Computed values

| Compound | Space group | System | experimental value | Functional | Remark | Mean atomic volume [Å³/atom] |
|---|---|---|---|---|---|---|
| Ca3Ni8In | R3m | at 5 GPa | - | r2SCAN | - | 14.0 |
| cubic Ni2InSn3 | Pn-3m, cubic | - | - | r2SCAN+rVV10 | - | 19.5 |
| tetragonal PdCuSn4 | P4/mmm, tetragonal | -0.75% uniaxial strain parallel to [001] | - | r2SCAN | - | 22.3 |
| trigonal AuAgCl6 | P312, trigonal | +2.25% (0001) biaxial strain | - | PBEsol | - | 23.2 |
| tetragonal TiFe2Al | P4/mmm, tetragonal | -2.25% (100) biaxial strain | - | PBEsol | - | 11.7 |
| orthorhombic FeCoB2 | Pmc21, orthorhombic | - | - | SevenNet-l3i5 (machine-learned potential) | - | 7.9 |
| Sn3Ge2SiN8 | R3m | - | - | PBEsol | - | 11.2 |
| TlTaF6 | R-3 | - | - | HSE06 | doubtful: it relaxed to a cell whose proportions differ from the given one's by over 8% | 26.5 |
| trigonal ordered Hf0.5Zr0.5SnSe4 | P3m1, trigonal | - | - | rev-vdW-DF2 | - | 25.8 |
| monoclinic Sr2ZrPbO6 | C2/m, monoclinic | - | - | SOGGA11 | - | 14.8 |
| hexagonal CaAs | P-62m, hexagonal | - | volume 26.39 Å³/atom (diffraction) | r2SCAN | - | 26.5 |
| rock-salt GaP | Fm-3m | - | GaP (F-43m): volume 20.24 Å³/atom (diffraction) | HSE06 | - | 16.7 |
| NiAs-type TiTe | - | - | volume 20.34 Å³/atom (diffraction) | r2SCAN | - | 21.3 |
| rhombohedral NiPtO3 | R-3, rhombohedral | - | - | PBEsol | - | 10.3 |
| orthorhombic ordered Mg0.5Cd0.5Se | Amm2, orthorhombic | - | - | PBEsol | - | 28.1 |
| ilmenite-type CdTiO3 | - | at a pressure of 8 GPa | CdTiO3 (R-3) at ambient pressure: volume 11.85 Å³/atom (diffraction) | PBEsol | - | 11.3 |
| monoclinic BaNaBiTe3 | P21/m, monoclinic | - | - | r2SCAN | - | 35.7 |
| rhombohedral Mg3V2Se8 | R-3m, rhombohedral | - | - | r2SCAN | - | 25.3 |
| tetragonal ordered Cs0.5Rb0.5CaSb | P4mm, tetragonal | - | - | PBEsol | - | 40.7 |
| tetragonal MgGeSi2N4 | I-4, tetragonal | - | - | PBEsol | - | 11.4 |
| orthorhombic Ta3WAl12 | Immm, orthorhombic | +1% (001) biaxial strain | - | PBEsol | - | 15.7 |
| monoclinic Sc2FeRu3C2P2 | Cm, monoclinic | +1.6% (100) biaxial strain | - | PET-MAD-S 1.6 (machine-learned potential) | - | 13.5 |
| orthorhombic Co2Ge | Pnma, orthorhombic | +0.8% uniaxial strain parallel to [010] | - | PBEsol | - | 11.1 |
| tetragonal CaTiO3 | P4/mbm, tetragonal | - | CaTiO3 (Pnma): volume 11.18 Å³/atom (diffraction) | rigid-ion Morse (force field) | - | 11.3 |
| γ-ZrH | P42/mmc, tetragonal | +0.8% (001) biaxial strain | unstrained ZrH (P42/mmc): volume 13.01 Å³/atom (diffraction) | rSCAN | - | 13.2 |
| trigonal La3TiAl2O9 | P-3m1, trigonal | - | - | r2SCAN | - | 11.3 |
| monoclinic Sc5HfN5 | C2/m, monoclinic | at a pressure of 9 GPa | - | HSE06 | - | 11.9 |
| Ru4NiAl5 | C2/m | +3% uniaxial strain along [010] | - | HSE06 | - | 13.1 |
| monoclinic ZrW2SeS5 | Cm, monoclinic | - | - | r2SCAN+rVV10 | - | 19.9 |
| rock-salt TlCl | Fm-3m | -1% biaxial strain in the (110) plane | unstrained TlCl (Pm-3m): volume 29.68 Å³/atom (diffraction) | PBEsol | - | 31.4 |
| orthorhombic Au2CuAgIn4Te8 | Amm2, orthorhombic | - | - | r2SCAN | - | 32.7 |
| monoclinic Sc8MnCu2 | C2/m, monoclinic | - | - | PBEsol | - | 19.3 |